RhPTe [Pbca] / r2SCAN / B_0 132 GPa
hexagonal Al3BC [P63cm, no. 185] / r2SCAN / B_0 152 GPa
cubic PdSnS [P213, no. 198] / r2SCAN+rVV10 / B_0 109 GPa
cubic PrScPt4 [F-43m, no. 216] / r2SCAN / B_0 169 GPa
cubic Y3AlB [Pm-3m, no. 221] / r2SCAN / B_0 62 GPa
CaDy3CrMn3B16 [Pm] / r2SCAN / B_0 184 GPa
Zn3Si2O7 [P21] / r2SCAN / B_0 73 GPa
TiW3Si8 [P4/mmm] / r2SCAN / B_0 212 GPa
monoclinic Cs2BiSb [P21/c, no. 14] / r2SCAN / B_0 11 GPa
half-Heusler titanium nickel tin [F-43m, no. 216] / r2SCAN / B_0 137 GPa; vs experiment: bulk modulus 124.9 GPa
La2NpO4S [P4/mmm] / r2SCAN+U / B_0 105 GPa
rhombohedral Y4ZrN3Cl4 [R-3m, no. 166] / r2SCAN+D4 / B_0 50 GPa
Ba3Be4Si4B4O21 [Pmn21] / r2SCAN / B_0 118 GPa
tetragonal TlBi [P4/mmm, no. 123] / r2SCAN+rVV10 / B_0 42 GPa
rhombohedral KNbMo2Si6N12 [R32, no. 155] / r2SCAN / B_0 112 GPa
orthorhombic CdZnInSbTe2 [Pmn21, no. 31] / r2SCAN+rVV10 / B_0 46 GPa